Calculated properties

Crystal & Symmetry & Case & Theory & Remark & Result & observed \\
\hline
LiMnO2 (lithium manganese dioxide) & P2/c & - & r2SCAN & - & atomic volume 9.1 A^3/atom & LiMnO2 (Pmmn): volume 9.23 Å³/atom (diffraction) \\
Ag3Si & Cmmm & - & r2SCAN & - & E_f 0.25 eV atom⁻¹ & - \\
Al2Ti6C & P4/mmm & - & PBEsol & - & E_f -0.47 eV atom⁻¹ & - \\
ZrYO2 & P4/mmm & - & RPA@r²SCAN & - & E_f -2.72 eV atom⁻¹ & - \\
In4As3P & Cm & - & GFN1-xTB (tight binding) & without LO-TO splitting & maximum zone-center phonon frequency (no LO-TO splitting) 325 cm⁻¹ & - \\
Ti3Se2S4 & C2/m & at 2 GPa & BEEF-vdW & - & atomic volume 20.0 A^3/atom & - \\
Zn3HgS2Se2 & Cmm2 & - & PBEsol & doubtful & one-third of the trace of the high-frequency dielectric tensor 7.951; n_avg (long-wavelength limit, mean over directions) 2.820 & - \\
Cu2O (red copper oxide) & Pn-3m & +1.5% uniaxial strain along [111] & LDA+U & - & E_strained − E_unstrained 0.097 meV per atom; stress along the uniaxial loading direction (positive for tension) 0.156 GPa & - \\